Formula & Symmetry & System & Functional & Remark & Result & lab value \\
\hline
ordered In0.25Ga0.75Se0.25S0.75 & P3m1, #156 & phosphorus substitutional on selenium, substitution level 1/4 & SevenNet-l3i5+D3(BJ) (machine-learned potential) & - & substitution energy 1.44 eV & - \\
Ni & - & (001) slab, film 5.2 angstroms in thickness & EAM (force field) & - & surface energy 1.57 J/m² & Ni (Fm-3m): mean surface energy 2.28 J/m² \\
NaAgGa2Br8 & Amm2, #38 & - & DFT-LDA & doubtful: the cell isn't fully relaxed & volume 30.9 Å³ per atom & - \\
In6AsSb5 & P3m1, #156 & - & r2SCAN+D3(BJ) & doubtful: it includes the strain energy of another functional's geometry & formation energy -0.23 eV per atom & - \\
Ba2ZrRuO6 & P4/mmm & - & r2SCAN meta-GGA & - & density of states within about 0.4 eV of the Fermi level 0.201 states/eV per atom; spin polarisation near the Fermi level -74.51 %; largest spin moment on one atom 1.175 μB & - \\
HfSe2 & P-3m1, #164 & chlorine substitutional on selenium, 1-in-18 doping, with -0.75% equibiaxial strain parallel to (0001) & DFT-LDA & doubtful: it includes the strain energy of another functional's geometry & substitution energy -0.89 eV & - \\
orthorhombic KCNS & - & (010) slab, film 9.9 angstroms in thickness & r2SCAN meta-GGA & - & ionization energy 6.20 eV & - \\
cristobalite-type GeO2 & P4_12_12, #92 & (001) slab, film 9.1 angstroms in thickness & revPBE & doubtful: it includes the strain energy of another functional's geometry & surface energy 1.30 J/m² & - \\
Li2CuVS4 & P-42m, #111 & titanium substitutional on vanadium, substitution level 1/4 & GGA-PBE & doubtful: the moment doesn't fit the electron count, so bands are partly filled on this k-mesh & net spin moment of the cell 0.518 μB; largest spin moment on one atom 0.072 μB & - \\
YSc2InN4 & I-4m2, #119 & - & GGA-PBEsol & without LO-TO splitting & highest zone-center phonon 508 cm⁻¹ & - \\
WTiTe4 & - & sheet & GGA-PBEsol & - & formation energy -0.26 eV per atom & - \\
MnZn & Pm-3m, #221 & (110) slab, film 8.5 angstroms in thickness & DFT-LDA & not the ground state & calculated band gap 0.00 eV & - \\
ilmenite-type ZnTiO3 & - & antimony substitutional on titanium, substitution level 1/8 & PBE0+D3(BJ) & - & calculated widest gap near the Fermi level 4.229 eV; calculated gap between filled and empty levels 0.948 eV; net spin moment of the cell 1 μB; largest spin moment on one atom 0.172 μB & undoped ZnTiO3 (R-3): band gap 3.1 eV \\
BiSb & P21/m & Pb substituting for Bi, 6.25% Pb & GGA-PBE & - & lattice constant a 4.825 Å; lattice constant b 4.458 Å; lattice constant c 6.478 Å; mean distance from the doped site to its 6 nearest neighbours 3.288 Å; change in volume per atom -0.244 % & - \\
SrTe & - & film, in (110) orientation,, approximately 9 Å thick, with Zn on the outermost Sr sites & HSE06 hybrid DFT & - & ionization energy 6.15 eV & - \\
gamma-Y2Si2O7 & P21/c & (010) surface, 5.4 Å film & HSE06@PBE & - & ionization energy 7.59 eV & - \\
ordered PtS0.5Se1.5 & Pm, #6 & neutral vacancy on the selenium sublattice (site 3 of 3), 24-atom simulation cell & vdW-DF-C09 & doubtful: the average over energy may be far from the value at the Fermi level itself, and can even change the other way & density of states within about 0.4 eV of the Fermi level 0.307 states/eV per atom & - \\
ordered Cd0.2Zn0.8S & R3m, #160 & (11-20) slab, film 7.7 angstroms in thickness & DFT-LDA & - & electron affinity 3.84 eV & - \\
Fe2Pt3Ni & P2/m, #10 & (001) slab, film 6.6 angstroms in thickness & WC & - & magnetic moment 1.36 μB per atom & - \\
Cu2TlTe2 & I4/mmm, #139 & nickel substitutional on copper, 10% Ni doping & r2SCAN meta-GGA & - & density of states within about 0.4 eV of the Fermi level 0.378 states/eV per atom & - \\
Nb3Co8 & C2/m, #12 & (100) slab, film 8.0 angstroms in thickness & GGA-PBE & - & density of states within about 0.2 eV of the Fermi level 1.250 states/eV per atom; spin polarisation near the Fermi level -43.02 %; largest spin moment on one atom 1.518 μB & - \\
ZnSiO3 & R3c & - & SevenNet-l3i5 (machine-learned potential) & - & bulk modulus 230 GPa & ZnSiO3 (ilmenite): bulk modulus 216 GPa (K' assumed 4, static compression XRD) \\
MoTe2 & - & neutral Te vacancy in a sheet, 36-atom cell & HSE06 hybrid DFT & - & calculated widest gap near the Fermi level 1.395 eV; calculated gap between filled and empty levels 1.395 eV & - \\
NiCO3 & R-3c, #167 & neutral vacancy on the nickel sublattice, 40-atom simulation cell & GGA-PBEsol & - & mean outward shift of the defect site's first shell of neighbours 0.151 Å; largest shift of a host atom 0.217 Å & - \\
diamond-cubic Ge & Fd-3m & (001) surface, 5.7 Å film, hydrogen-capped & GGA-PBEsol & - & ionization energy 5.10 eV & - \\
ordered Sn0.4Ge0.2Si0.4 & Imm2, #44 & arsenic substitutional on silicon (site 3 of 4), 12.5% As doping & DFT-LDA & - & density of states within about 0.4 eV of the Fermi level 0.178 states/eV per atom & - \\
ZnTe & - & film, in (10-10) orientation,, approximately 11 Å thick, with O on the outermost Te sites & GGA-PBE & - & electron affinity 4.33 eV & - \\
ZrO2 & P4_2/nmc, #137 & phosphorus substitutional on oxygen, substitution level 1/16 & RPBE & - & net spin moment of the cell 1 μB; largest spin moment on one atom 0.401 μB & - \\
alpha-Sn & Fd-3m, #227 & (110) slab, film thickness: 6.9 Å, termination: H & GGA-PBEsol & - & calculated smallest direct gap 0.908 eV & bulk Sn (α, Fd-3m): band gap 0.0 eV (0 K) \\
GeBiSbTe4 & R3m, #160 & ultrathin sheet, 1 layer thick & DFT-LDA & doubtful: it includes the strain energy of another functional's geometry & formation energy -0.03 eV per atom & - \\
MgSiO3 & C2/m, #12 & - & MACE-MPA-0 (machine-learned potential) & - & volume 10.4 Å³ per atom & MgSiO3 (Pbca): volume 10.39 Å³/atom (diffraction) \\
BiInAsSb & R3m, #160 & - & r2SCAN meta-GGA & - & volume 27.6 Å³ per atom & - \\